[DFT (PBEsol)] WTiGe2 in Pmm2, -0.75% uniaxial strain along [001]: N(E) within ~0.2 eV of EF = 0.406 states/eV per atom, mean carrier speed at the Fermi energy = 5.878 10⁵ m/s, E_strained − E_unstrained = 0.424 meV/atom, uniaxial stress (tension positive) = -1.277 GPa
[DFT (PBE)] CoPt₂NiSi₄ in Pm, (001)-plane biaxial strain: +4.5%: N(E) within ~0.2 eV of EF = 0.335 states/eV per atom, E_strained − E_unstrained = 45.88 meV/atom, average in-plane stress (σxx + σyy)/2 (tensile > 0) = 10.76 GPa
[DFT-LDA] Cu: N(E) within ~0.2 eV of EF = 0.287 states/eV per atom, mean carrier speed at the Fermi energy = 11.21 10⁵ m/s, modulus of rigidity (Hill average) = 63.08 GPa, Young's modulus (Voigt–Reuss–Hill average) = 170.0 GPa, elastic stiffness constant C11 = 228.8 GPa, elastic stiffness constant C12 = 163.9 GPa; vs measured: shear modulus 46 GPa (fcc), Young's modulus 129.8 GPa (isotropic), C11 168 GPa (single crystal, 300 K), C12 123 GPa (fcc, single crystal, 298 K)
[DFT (PBE)] Heusler Ni2MgIn in Fm-3m: N(E) within ~0.2 eV of EF = 0.585 states/eV per atom, mean carrier speed at the Fermi energy = 5.844 10⁵ m/s, modulus of rigidity (Hill average) = 36.58 GPa, Young's modulus (Voigt–Reuss–Hill average) = 98.31 GPa, elastic stiffness constant C11 = 120.2 GPa, elastic stiffness constant C12 = 97.33 GPa
[DFT (PBEsol)] TaCu in R-3m, +2.25% biaxial strain in the (0001) plane: N(E) within ~0.2 eV of EF = 0.763 states/eV per atom, mean carrier speed at the Fermi energy = 5.042 10⁵ m/s, average in-plane stress (σxx + σyy)/2 (tensile > 0) = 7.297 GPa
[DFT (r2SCAN)] CoAg2Cu in P-6m2, -0.5% biaxial strain in the (0001) plane: N(E) within ~0.2 eV of EF = 0.430 states/eV per atom, mean carrier speed at the Fermi energy = 6.534 10⁵ m/s, electron spin polarization in an energy window around EF = -37.50 %, max. atomic spin moment ms = 2.095 Bohr magnetons
[AM05] Hf2CoCu in P4/mmm: N(E) within ~0.2 eV of EF = 0.818 states/eV per atom, mean carrier speed at the Fermi energy = 3.887 10⁵ m/s
[vdW-DF2] ordered Hf₀.₅Ti₀.₅S₀.₅Se₁.₅ in P3m1, [11-20] axis strained uniaxially by +0.75% (remark: doubtful): N(E) within ~0.2 eV of EF = 0.129 states/eV per atom
[DFT (PBEsol)] CoAgCu₃ in I4mm: N(E) within ~0.2 eV of EF = 0.679 states/eV per atom, electron spin polarization in an energy window around EF = -59.78 %, max. atomic spin moment ms = 1.571 Bohr magnetons
[DFT (PBE)] B1 GaP: N(E) within ~0.2 eV of EF = 0.531 states/eV per atom, mean carrier speed at the Fermi energy = 8.179 10⁵ m/s
[WC] CdPbS₂ in P4/mmm, 4 GPa: N(E) within ~0.2 eV of EF = 0.141 states/eV per atom
[DFT (r2SCAN)] Hf₂CSn MAX phase: N(E) within ~0.2 eV of EF = 0.341 states/eV per atom
[rev-vdW-DF2] TaNbVSi₆ in P2 (remark: doubtful: the k-mesh, or the interpolation on it, may be too coarse): N(E) within ~0.2 eV of EF = 0.430 states/eV per atom
[AM05] Ta₂W₃C₂N₃ in Pm: N(E) within ~0.2 eV of EF = 0.195 states/eV per atom
[DFT (PBEsol)] Fe₂Co₃Pt₃ in P4mm, [100] axis strained uniaxially by -1%: N(E) within ~0.2 eV of EF = 0.824 states/eV per atom, electron spin polarization in an energy window around EF = -35.18 %, max. atomic spin moment ms = 2.896 Bohr magnetons, E_strained − E_unstrained = 0.696 meV/atom, uniaxial stress (tension positive) = -1.835 GPa
[DFT (PBE)] PbSi₂CGe₂ in P3m1: N(E) within ~0.2 eV of EF = 0.286 states/eV per atom
[DFT (PBEsol)] TaHf₃Si₃Ge in Pm, at the lattice parameters of TaTi₃Si₃Ge: N(E) within ~0.2 eV of EF = 0.446 states/eV per atom
[DFT-LDA] MnFeCo₃Ni₃ in P-4m2: N(E) within ~0.2 eV of EF = 1.277 states/eV per atom, electron spin polarization in an energy window around EF = -4.65 %, max. atomic spin moment ms = 2.622 Bohr magnetons
[DFT-LDA] B2 NiAl in Pm-3m: N(E) within ~0.2 eV of EF = 0.404 states/eV per atom, mean carrier speed at the Fermi energy = 7.536 10⁵ m/s
[DFT-LDA] ordered W₀.₅Mo₀.₅Si₂ in C2/m, [001], [010] shear strain component = +4.5%: N(E) within ~0.2 eV of EF = 0.085 states/eV per atom, E_strained − E_unstrained = 17.66 meV/atom, σ_shear = 9.505 GPa
[DFT (PBEsol)] Hf₂WRuN₄ in Pmmm: N(E) within ~0.2 eV of EF = 0.558 states/eV per atom
[TPSS] SrAl2Si2 in P-3m1: N(E) within ~0.2 eV of EF = 0.131 states/eV per atom
[DFT (PBEsol)] Sn₂ZnS₂Se in Imm2: N(E) within ~0.2 eV of EF = 0.156 states/eV per atom
[DFT (PBEsol)] CoFe in Cmmm, 6 GPa: N(E) within ~0.2 eV of EF = 0.939 states/eV per atom, mean carrier speed at the Fermi energy = 3.541 10⁵ m/s, electron spin polarization in an energy window around EF = -58.94 %, max. atomic spin moment ms = 2.473 Bohr magnetons; vs measured: CoFe (Pm-3m) at ambient pressure: ordered moment 2.9 μB (for Fe)
[LDA (VWN)] rocksalt VC in Fm-3m, 3 GPa: N(E) within ~0.2 eV of EF = 0.546 states/eV per atom, mean carrier speed at the Fermi energy = 4.785 10⁵ m/s
[DFT (r2SCAN)] δ-NbNi₃, (010)-plane biaxial strain: +2.4%: N(E) within ~0.2 eV of EF = 0.623 states/eV per atom, E_strained − E_unstrained = 16.76 meV/atom, average in-plane stress (σxx + σyy)/2 (tensile > 0) = 9.377 GPa
[DFT (r2SCAN)] TaNb2N3 in Cm, -2.4% biaxial strain in the (001) plane: N(E) within ~0.2 eV of EF = 0.059 states/eV per atom, E_strained − E_unstrained = 30.37 meV/atom, average in-plane stress (σxx + σyy)/2 (tensile > 0) = -19.20 GPa
[PBE+D3] Au₄In₃Sn in Pmm2, [001] axis strained uniaxially by -3.6%: N(E) within ~0.2 eV of EF = 0.329 states/eV per atom
[DFT (PBEsol)] delta-NbN, at the lattice parameters of ZrN: N(E) within ~0.2 eV of EF = 0.534 states/eV per atom, mean carrier speed at the Fermi energy = 7.556 10⁵ m/s, modulus of rigidity (Hill average) = 98.48 GPa, Young's modulus (Voigt–Reuss–Hill average) = 252.2 GPa, elastic stiffness constant C11 = 396.9 GPa, elastic stiffness constant C12 = 88.55 GPa; vs measured: unstrained NbN (Fm-3m): shear modulus 165 GPa (Voigt average of elastic constants measured by neutron scattering), Young's modulus 400 GPa (sound velocity), C11 608 GPa (295 K, neutron scattering), C12 134 GPa (295 K, neutron scattering)
[rSCAN] TaHf₅ in P-62m, at the lattice parameters of ScHf₅: N(E) within ~0.2 eV of EF = 1.023 states/eV per atom
[DFT (PBEsol)] W7Mo in C2/m, +2.4% biaxial strain in the (001) plane: N(E) within ~0.2 eV of EF = 0.498 states/eV per atom, E_strained − E_unstrained = 30.12 meV/atom, average in-plane stress (σxx + σyy)/2 (tensile > 0) = 12.22 GPa
[LDA (VWN)] MoAg in P-6m2: N(E) within ~0.2 eV of EF = 0.728 states/eV per atom, mean carrier speed at the Fermi energy = 5.995 10⁵ m/s